Crystal, Space group, Case, Method, Remark, Result, observed
Bi2Ge3O9, P6_3/m, "strontium on the bismuth site (SrBi), 1 in 4", HLE17, -, calculated largest energy gap near the Fermi level 3.624 eV; calculated HOMO-LUMO energy gap ΔEHL 0.351 eV, -
B-V2O5, C2/c, "Hf substituting for V, 12.5% Hf", r2SCAN, -, calculated largest energy gap near the Fermi level 1.950 eV; calculated HOMO-LUMO energy gap ΔEHL 0.000 eV, "undoped V2O5 (Pmmn): band gap = 2.24 eV (single crystal, semiconducting state)"
scheelite lutetium orthovanadate, -, "tin on the vanadium site (Sn_{V}), 1 in 4", HSEsol, -, calculated largest energy gap near the Fermi level 3.432 eV; calculated HOMO-LUMO energy gap ΔEHL 0.055 eV; total spin magnetic moment of the cell 1 μ_B; largest atomic spin magnetic moment 0.246 μ_B, undoped LuVO4 (I41/amd): band gap = 3.76 eV (optical absorption)
In2Al4P5Sb, P3m1, -, HSE06, -, calculated largest energy gap near the Fermi level 1.000 eV; calculated HOMO-LUMO energy gap ΔEHL 1.000 eV, -
Li6AsSb, P-6m2, "neutral F interstitial, 24-atom cell", WC, -, calculated largest energy gap near the Fermi level 0.545 eV; calculated HOMO-LUMO energy gap ΔEHL 0.000 eV, -
ZrGe5N8, I-4, "neutral Ge vacancy (site 2 of 2), 28-atom cell", r2SCAN, "doubtful: the cell, or its vacuum, may be too small for this result", calculated largest energy gap near the Fermi level 1.150 eV; calculated HOMO-LUMO energy gap ΔEHL 1.002 eV, -
AgHgSI, P212121, -, r2SCAN, -, calculated largest energy gap near the Fermi level 1.804 eV; calculated HOMO-LUMO energy gap ΔEHL 1.804 eV, -
ZnTa2O6 (zinc tantalate), P4_2/mnm, "rhenium on the tantalum site (ReTa), 1 in 8", DD-RSH-CAM, doubtful, calculated largest energy gap near the Fermi level 2.457 eV, undoped ZnTa2O6 (Pbcn): band gap = 4.36 eV
Ag2ZnSiO4, Pc, "sodium on the silver site (NaAg) (site 2 of 2), 1 in 8", HSE06, -, calculated largest energy gap near the Fermi level 2.403 eV; calculated HOMO-LUMO energy gap ΔEHL 2.403 eV, -
Cd5Zn2S4Se3, R3m, -, HSE12, -, calculated largest energy gap near the Fermi level 1.856 eV; calculated HOMO-LUMO energy gap ΔEHL 1.856 eV, -
Sr2Nb2O7 (strontium pyroniobate), C2/m, "neutral niobium vacancy (VNb), 33-atom cell", r2SCAN, doubtful, calculated largest energy gap near the Fermi level 3.027 eV, "undoped Sr2Nb2O7 (layered perovskite, Cmc21): band gap = 3.9 eV"
zinc metasilicate ilmenite, -, "lead on the zinc site (PbZn), 1 in 14", DD-RSH-CAM, -, calculated largest energy gap near the Fermi level 5.352 eV; calculated HOMO-LUMO energy gap ΔEHL 5.352 eV, -
Sr4Zr4O11 (strontium zirconium oxide), P1, -, PBEsol, -, calculated largest energy gap near the Fermi level 2.643 eV; calculated HOMO-LUMO energy gap ΔEHL 0.264 eV, -
ordered CdS0.5Te0.5, I-42d, -, HSE06, -, calculated largest energy gap near the Fermi level 1.585 eV; calculated HOMO-LUMO energy gap ΔEHL 1.585 eV, -
RaAlO6I, P312, "neutral oxygen self-interstitial (O_{i}), 27-atom cell", HSE06, doubtful: the cell's symmetry or starting geometry may have kept it from a lower structure, calculated largest energy gap near the Fermi level 2.048 eV; calculated HOMO-LUMO energy gap ΔEHL 1.627 eV; total spin magnetic moment of the cell 2 μ_B; largest atomic spin magnetic moment 1.431 μ_B, -
ordered PbSe0.375Te0.625, P2/m, "neutral selenium self-interstitial (Se_{i}), 32-atom cell", r2SCAN, -, calculated largest energy gap near the Fermi level 0.666 eV; calculated HOMO-LUMO energy gap ΔEHL 0.666 eV, -
Zn6AgTi7O21 (zinc silver titanium oxide), R3, far pair, r2SCANh, -, calculated largest energy gap near the Fermi level 2.233 eV; calculated HOMO-LUMO energy gap ΔEHL 1.104 eV; total spin magnetic moment of the cell 2 μ_B; largest atomic spin magnetic moment 0.762 μ_B, -
CdF2 (cadmium(II) fluoride), P4_2/mnm, "zinc on the cadmium site (ZnCd), 1 in 8", DD-RSH-CAM, -, calculated largest energy gap near the Fermi level 8.739 eV; calculated HOMO-LUMO energy gap ΔEHL 8.739 eV, undoped CdF2 (Fm-3m): band gap = 8.0 eV (approximate value)
PbGeTeO6, P312, "sulfur on the tellurium site (STe), 1 in 6", HSE06, -, calculated largest energy gap near the Fermi level 3.540 eV; calculated HOMO-LUMO energy gap ΔEHL 3.540 eV, -
GeSi2, Fmmm, "indium on the germanium site (InGe) (next to 2 Ge and 2 Si), 1 in 12", HSE06, -, calculated largest energy gap near the Fermi level 0.262 eV; calculated HOMO-LUMO energy gap ΔEHL 0.000 eV, -
ordered In0.125Ga0.875Sb, Fmm2, -, HSE06, -, calculated largest energy gap near the Fermi level 0.618 eV; calculated HOMO-LUMO energy gap ΔEHL 0.618 eV, -
Mg6MnO8 (magnesium manganese oxide), Fm-3m, "neutral oxygen self-interstitial (O_{i}), 30-atom cell", r2SCAN, -, calculated largest energy gap near the Fermi level 2.121 eV; calculated HOMO-LUMO energy gap ΔEHL 2.121 eV, -
yavapaiite-type BaHfP2O8, -, "sulfur on the oxygen site (SO) (site 3 of 3), 1 in 32", r2SCAN, -, calculated largest energy gap near the Fermi level 4.792 eV; calculated HOMO-LUMO energy gap ΔEHL 4.792 eV, -
Pb5SSe2Te2, Immm, -, HSE06, -, calculated largest energy gap near the Fermi level 0.736 eV; calculated HOMO-LUMO energy gap ΔEHL 0.736 eV, -
In2Al2PAs3, P3m1, "neutral P-on-In antisite (site 2 of 2), 32-atom cell", B1WC, -, calculated largest energy gap near the Fermi level 0.548 eV; calculated HOMO-LUMO energy gap ΔEHL 0.548 eV, -
Y6ScInN8 (yttrium scandium indium nitride), P2/m, "zirconium on the yttrium site (ZrY) (site 1 of 4), 1 in 12", HSE06, -, calculated largest energy gap near the Fermi level 1.300 eV; calculated HOMO-LUMO energy gap ΔEHL 0.000 eV, -
KTlCl2 (potassium thallium chloride), R3m, "barium on the potassium site (BaK), 1 in 7", r2SCAN, -, calculated largest energy gap near the Fermi level 2.981 eV; calculated HOMO-LUMO energy gap ΔEHL 0.735 eV, -
Mg2SiO4 (magnesium orthosilicate), P-3m1, "scandium on the magnesium site (ScMg) (site 1 of 2), 1 in 8", DD-PBE0, -, calculated largest energy gap near the Fermi level 5.848 eV; calculated HOMO-LUMO energy gap ΔEHL 2.199 eV; total spin magnetic moment of the cell 1 μ_B; largest atomic spin magnetic moment 0.730 μ_B, "undoped Mg2SiO4 (forsterite, Pnma): band gap = 7.8 eV"
AgGaSe2O8, C2/m, "neutral O vacancy (site 1 of 3), 48-atom cell", r2SCAN+D3(BJ)-ATM, -, calculated largest energy gap near the Fermi level 1.768 eV; calculated HOMO-LUMO energy gap ΔEHL 1.768 eV, -
LuSeO3F, P21/m, -, r2SCAN+D3(BJ)-ATM, -, calculated largest energy gap near the Fermi level 4.274 eV; calculated HOMO-LUMO energy gap ΔEHL 4.274 eV, -
ZnAl6SnN8 (zinc aluminum tin nitride), P-42m, -, GW (G0W0 from HSE06), -, calculated largest energy gap near the Fermi level 3.917 eV; calculated HOMO-LUMO energy gap ΔEHL 3.917 eV, -
Fr3TeSe, P3, "chlorine on the selenium site (ClSe), 1 in 6", r2SCAN, -, calculated largest energy gap near the Fermi level 1.751 eV; calculated HOMO-LUMO energy gap ΔEHL 0.000 eV, -